Computed values

| compound | space group | system | theory | remark | result | expt. |
|---|---|---|---|---|---|---|
| ZnCu<sub>2</sub>SiTe<sub>2</sub>S<sub>2</sub> | C2, no. 5 | - | DFT (r2SCAN) | - | volume 22.1 Å³/atom | - |
| niobium palladium telluride (NbPdTe<sub>2</sub>) | P2<sub>1</sub>/c, no. 14 | - | r2SCAN+rVV10 | - | exfoliation energy 24.8 meV/Å² | - |
| V3O5 | P-1 | - | r2SCAN+U | - | formation energy -2.52 eV/atom | V3O5 (P2/c): formation enthalpy -1933 kJ/mol (298 K) |
| CaZnGe | P63/mmc | - | DFT (r2SCAN) | - | calculated band gap 0.00 eV | - |
| LiTi2V3O8 | R-3m | neutral O vacancy | r2SCAN+U | - | change of the net moment by a vacancy -0.45 μB | - |
| MgMnTiP<sub>3</sub>O<sub>12</sub> | Cc, no. 9 | - | r2SCAN+U | - | density 3.17 g/cm³; energy above competing phases 24 meV/atom | - |
| SrSi<sub>2</sub> (strontium disilicide) | Pnma, no. 62 | (111)-oriented surface | r2SCAN+rVV10 | - | surface energy 0.74 J/m2 | - |
| lutetium copper cobalt oxide (Lu<sub>24</sub>Cu<sub>7</sub>CoO<sub>48</sub>) | P-1, no. 2 | - | r2SCAN+U | - | shear modulus 76 GPa; Young's modulus 197 GPa | - |
| W2C | Pbcn | (111) surface | BEEF-vdW, on RPBE's structures | - | adsorption energy of H by BEEF-vdW -0.85 eV | - |
| Sc<sub>4</sub>N<sub>2</sub>S<sub>3</sub> | C2/m, no. 12 | - | hybrid DFT (HSE06) | - | calculated band gap 2.42 eV | - |
| scandium ruthenium antimonide (ScRu<sub>2</sub>Sb) | Fm-3m, no. 225 | (110)-oriented surface | DFT (r2SCAN) | - | work function 4.03 eV | - |
| MgNi4O8 | R-3m | (0001) surface | r2SCAN+U | - | ionization energy 3.96 eV | - |
| Ti<sub>3</sub>GeO<sub>8</sub> | P2/m, no. 10 | - | DFT (r2SCAN) | - | bulk modulus 237 GPa | - |
| β-boron oxide | - | - | hybrid DFT (HSE06) | - | calculated least direct gap 10.89 eV | - |
| gadolinium zirconium oxide (Gd<sub>2</sub>ZrO<sub>5</sub>) | Pnma, no. 62 | - | PBEsol, at the ground state's structure | - | estimated depth of Ce³⁺'s 5d level below the conduction band 0.06 eV | - |
| CoTeO<sub>3</sub> (cobalt tellurite) | Pnma, no. 62 | - | r2SCAN+U | - | formation energy -1.21 eV/atom | - |
| lanthanum titanium oxide (La<sub>4</sub>Ti<sub>3</sub>O<sub>12</sub>) | R-3, no. 148 | point defect Ni<sub>i</sub> | the study of a defect (r2SCAN, against HSE06's band edges) | - | defect's formation energy in mid-gap, under the growth that favours it 0.20 eV; interstitial's formation energy in mid-gap, from its element 0.20 eV | - |
| Ag2SnSeS2 | Imm2 | (011) surface | r2SCAN+rVV10 | - | surface energy 0.36 J/m2 | - |
| Sr<sub>5</sub>Pt<sub>2</sub>Zn<sub>5</sub> intermetallic | C2/m, no. 12 | - | DFT (r2SCAN) | - | bulk modulus 35 GPa | - |
| Ti<sub>12</sub>Hf<sub>3</sub>Ba<sub>16</sub>GeO<sub>48</sub> | I4mm, no. 107 | - | hybrid DFT (HSE06) | - | volume 13.1 Å³/atom | - |
| ReIr intermetallic | P-6m2, no. 187 | (10-11)-oriented surface | DFT (r2SCAN) | - | surface energy 3.45 J/m2 | - |
| ordered CdSe<sub>0.25</sub>S<sub>0.75</sub> | Pmn2<sub>1</sub>, no. 31 | point defect C<sub>i</sub> | the study of a defect (r2SCAN, against HSE06's band edges) | - | defect's formation energy in mid-gap, under the growth that favours it 4.56 eV; interstitial's formation energy in mid-gap, from its element 4.56 eV | - |
| silver mercury tin sulfide (Ag<sub>2</sub>HgSnS<sub>4</sub>) | Pmn2<sub>1</sub>, no. 31 | - | hybrid DFT (HSE06) | - | calculated least direct gap 1.03 eV; calculated band gap with spin-orbit coupling 1.02 eV | band gap 1.32 eV (wurtzite-stannite) |
| Zr5Fe4As4 | R3m | - | DFT (r2SCAN) | - | volume 17.4 Å³/atom | - |
| Ti4GaN2 | Cmcm | (130) surface | DFT (r2SCAN) | - | work function 3.84 eV | - |
| zircon-type tantalum borate | - | - | r2SCAN+rVV10 | - | volume 8.8 Å³/atom | volume 8.82 Å³/atom (diffraction) |
| samarium yttrium oxide (SmY<sub>15</sub>O<sub>24</sub>) | C2, no. 5 | - | DFT (r2SCAN) | 4f levels left out | calculated band gap 4.62 eV | - |
| TiGeTe4 | Cmc21 | - | r2SCAN+rVV10 | - | exfoliation energy 22.98 meV/Å² | - |
| indium aluminum nitride (InAl<sub>2</sub>N<sub>3</sub>) | Cmc2<sub>1</sub>, no. 36 | - | r2SCAN+rVV10 | - | formation energy -1.16 eV/atom | - |
| yttrium tungsten platinum phosphide (Y<sub>15</sub>WPt<sub>16</sub>P<sub>16</sub>) | Fmm2, no. 42 | - | DFT (r2SCAN) | - | largest atomic moment 1.05 μB; magnetisation 0.04 T | - |
| calcium molybdenum oxide (Ca<sub>3</sub>MoO<sub>6</sub>) | P2<sub>1</sub>/c, no. 14 | (001)-oriented surface | DFT (r2SCAN) | - | surface energy 1.04 J/m2 | - |
| SnMgAsP | I2<sub>1</sub>2<sub>1</sub>2<sub>1</sub>, no. 24 | - | r2SCAN+rVV10 | - | bulk modulus 59 GPa | - |